First-principles data

formula	symmetry	case	functional	remark	result	lab value
NbSiC2	No. 160	-	PET-MAD-S 1.6 (machine-learned potential)	without LO-TO splitting	highest optical phonon frequency at Γ 770 1/cm	-
GeCuPF	No. 123	-	PBEsol	-	mean atomic volume 14.5 A^3/atom	-
ordered In0.75Ga0.25N	No. 6	-	r2SCAN	-	energy per atom referenced to the Cm-ordered phase with 42% unlike pairs -7.187 meV/atom	-
ZrPtP2Cl2	No. 10	-	MACE-MPA-0 (machine-learned potential)	-	mean atomic volume 20.9 A^3/atom	-
ordered Mg0.75Zn0.25O	No. 166	-	rigid-ion Morse (force field)	-	mean atomic volume 9.4 A^3/atom	-
MnTe2	Pa-3	-	LDA	-	average DOS within approximately ±0.4 eV of the Fermi level 1.089 states/eV per atom; spin polarisation of the electronic states near the Fermi level -42.73 %; highest spin moment of any atom 2.651 Bohr magnetons	ordered moment = 4.28 μB (for Mn, at 4 K)
GePb3C3Sn	No. 6	-1% biaxial strain in the (100) plane	PBEsol	-	calculated Eg 0.00 eV	-
HgZnTe2	P3m1	-	MACE-MPA-0+D3(BJ) (machine-learned potential)	-	formation enthalpy -0.22 eV atom⁻¹	-
ZrNb3C4	No. 166	-	PET-MAD-S 1.6 (machine-learned potential)	-	mean atomic volume 11.7 A^3/atom	-
MnTi2O4	No. 227	+3% uniaxial strain along [001], other dimensions held	PBEsol	-	average nearest-neighbor distance ⟨dNN⟩ 2.017 angstrom; minimum distance from Mn to its nearest neighbors 2.004 angstrom; longest Mn–neighbour distance in the first coordination sphere 2.004 angstrom	-
ordered W0.5Mo0.5Al5	No. 149	+1.5% uniaxial strain along [1-100]	optB88-vdW	-	average DOS within approximately ±0.4 eV of the Fermi level 0.183 states/eV per atom	-
Li2PbSb2O7	No. 139	-	PBEsol	-	mass density 6.668 g/cm3; average nearest-neighbor distance ⟨dNN⟩ 2.045 angstrom; cell parameter a 3.969 angstrom; c-axis lattice parameter 18.23 angstrom; ⟨dNN⟩ (Sb site, 6-fold coordination) 1.991 angstrom	-
GaY5N6	No. 8	-	PBE	-	⟨dNN⟩ (Y site, 4-fold coordination) 2.308 angstrom	-
high quartz (SiO2)	-	-2.25% uniaxial strain along [0001], other dimensions held	PBE	doubtful	strain energy 4.313 meV/atom	-
Mg3WS6	No. 225	-	PET-MAD-S 1.6 (machine-learned potential)	-	lowest zone-centre optic mode frequency (negative when imaginary) -215.0 1/cm	-
Pb4SSe2Te	No. 12	+1% uniaxial strain along [010]	LDA (VWN)	-	calculated Eg 0.23 eV	-
SrMg2N2	No. 99	-	AM05	-	lowest zone-centre optic mode frequency (negative when imaginary) 66.87 1/cm	-
CuCd5O6	No. 157	-	MACE-MPA-0 (machine-learned potential)	-	lowest zone-centre optic mode frequency (negative when imaginary) 52.03 1/cm	-
SnTe	Cmcm	-	r2SCAN+rVV10	doubtful: so small a gap may close between the k-points	calculated Eg 0.06 eV	SnTe (rock salt): band gap = 0.18 eV (300 K, direct)
Cd2HgZnS4	No. 156	-1% uniaxial strain along [11-20]	PBEsol	-	cell parameter a 4.044 angstrom; c-axis lattice parameter 13.35 angstrom; mass density 5.476 g/cm3; average nearest-neighbor distance ⟨dNN⟩ 2.449 angstrom; minimum distance from Cd to its nearest neighbors 2.502 angstrom; longest Cd–neighbour distance in the first coordination sphere 2.523 angstrom	-
Ba3TaTi2O9	P4/mmm	-2% biaxial strain in the (001) plane	r2SCAN	-	cell parameter a 3.953 angstrom; c-axis lattice parameter 12.36 angstrom; mass density 7.160 g/cm3; average nearest-neighbor distance ⟨dNN⟩ 2.140 angstrom; minimum distance from Ta to its nearest neighbors 1.977 angstrom; longest Ta–neighbour distance in the first coordination sphere 2.008 angstrom	-
TaNbO5	No. 11	-	HSE06@PBE	-	calculated Eg 4.01 eV	-
SnSiTe	-	2D sheet	PBEsol	doubtful	work function φ 4.83 eV	-
SrAl2HfO6	No. 121	-	PBEsol	-	harmonic mean of the directional hole effective masses 0.973 m₀	-